Calculated properties

formula & space group & measured & theory & result \\
\hline
RaBaAs & R3m & - & r²SCAN+rVV10 & ΔH$_f$ -1.00 eV/atom \\
AgMgPO$_4$·H$_2$O & Pc & - & HSE06 hybrid DFT & net spin moment 0.00 μB per atom \\
monoclinic GaTe & - & band gap 1.66 eV (monoclinic layered, photoluminescence) & HSE06+D3 & computed band-gap energy 1.53 eV \\
As$_2$Se$_3$ & C2/m & volume 23.13 Å³/atom (diffraction) & r²SCAN+rVV10 & atomic volume 24.2 Å^3/atom \\